First-principles data

crystal	space group	case	method	volume per atom [Å³ per atom]	experimental value
hafnium germanate (HfGeO<sub>4</sub>)	P-4m2	-	r²SCAN	10.5	HfGeO4 (I41/a): volume = 10.34 Å³/atom (diffraction)
CsCu2Br3	Cmcm	-	r2SCAN+SOC	29.4	volume = 29.52 Å³/atom (diffraction)
Ga4P3As	Amm2	+0.75% uniaxial strain along [100]	LDA	20.3	-
ordered Sn<sub>0.25</sub>Ge<sub>0.125</sub>Si<sub>0.625</sub>	Cm	+0.8% uniaxial deformation along [001]	PET-OMat-S (machine-learned potential)	24.3	-
Al<sub>2</sub>CS	R3m	-0.5% uniaxial deformation along [1-100]	PBE	15.7	-
ordered InP<sub>0.25</sub>As<sub>0.75</sub>	Amm2	-	GFN1-xTB (tight binding)	27.7	-
VW<sub>3</sub>Ge<sub>2</sub>Si<sub>6</sub>	Cm	(100) biaxial strain, ε = +1%	PBEsol	13.8	-
TiTaC2	P4/mmm	-	optB86b-vdW	10.6	-
Fe<sub>3</sub>Co<sub>2</sub>Mn	P4/mmm	-	PBE	11.5	-
tusionite (MnB<sub>2</sub>SnO<sub>6</sub>)	-	-	PBE+U	10.5	volume = 10.15 Å³/atom (diffraction)
Li<sub>2</sub>MnTa<sub>3</sub>O<sub>8</sub>	R3m	+1% uniaxial deformation along [0001]	PBEsol	11.4	-
MoV<sub>3</sub>O<sub>8</sub>	Cm	under an applied pressure of 9 GPa	LDA	10.3	-
TiSiC<sub>2</sub>	Cm	(001) biaxial strain, ε = +1.2%	PBE	12.0	-
AgNi3In2	P-6m2	-	PBEsol	16.3	-
ordered ZnS<sub>0.5</sub>Te<sub>0.5</sub>	P3m1	-	Stillinger-Weber (force field)	24.1	-
WTiO<sub>4</sub>	Cmmm	-	PBEsol	10.7	-
Hf<sub>3</sub>SnO<sub>8</sub>	Amm2	-	LDA	10.7	-
BaPbTi2O6	Imm2	-1.5% biaxial strain in the (001) plane	PET-MAD-S 1.6 (machine-learned potential)	12.5	-
33R-SiC	R3m	+1.6% uniaxial strain along [0001]	PET-OMAD-S+D3(BJ) (machine-learned potential)	10.3	unstrained SiC (P3m1): volume = 10.34 Å³/atom (diffraction)
lead zirconate (PbZrO<sub>3</sub>)	Amm2	-	r²SCAN	14.7	volume = 14.36 Å³/atom (diffraction)
SrPbTi2O6	P4/mmm	+1% biaxial strain in the (001) plane	r²SCAN	12.2	-
ordered Mg<sub>0.6</sub>Zn<sub>0.4</sub>O	I4/mmm	under an applied pressure of 20 GPa	PBE	8.9	-
Pt5InSi	P4/mmm	-	MACE-MPA-0 (machine-learned potential)	16.2	-
ordered Sc<sub>0.875</sub>In<sub>0.125</sub>N	C2/m	(010) biaxial strain, ε = -0.5%	PET-MAD-S 1.6 (machine-learned potential)	11.4	-